Calculated properties

PBEsol run on rock-salt scandium monobismuthide [Fm-3m] finished: V/N = 26.2 Å³ per atom
r2SCAN run on BaPdSi2 [Pmmn] finished: V/N = 22.9 Å³ per atom
r2SCAN run on GeInNaSe4 [I-4] finished: V/N = 28.6 Å³ per atom
r2SCAN+rVV10 run on ordered SiTe0.875Se0.125 [R3m] finished: V/N = 24.5 Å³ per atom
r2SCAN run on Ru5Ta [P-62m] finished: V/N = 14.2 Å³ per atom
r2SCAN run on Mg14ZnBi [P-6m2] finished: V/N = 22.3 Å³ per atom
r2SCAN+rVV10 run on BiInS3 [P21/m] finished: V/N = 24.8 Å³ per atom
LDA run on LiTiS2 (lithium titanium disulfide) [R3m] finished: V/N = 15.2 Å³ per atom; vs observed: LiTiS2 (P-3m1): volume 16.03 Å³/atom (diffraction)
r2SCAN+rVV10 run on B2O6SrZr [R-3] finished: V/N = 12.1 Å³ per atom
r2SCAN+rVV10 run on Te2Tm5Zn2 [Cmce] finished: V/N = 25.1 Å³ per atom
r2SCAN run on CoNi2Ti [Amm2] finished: V/N = 11.4 Å³ per atom
r2SCAN run on HfAl2 [Fd-3m] finished: V/N = 17.1 Å³ per atom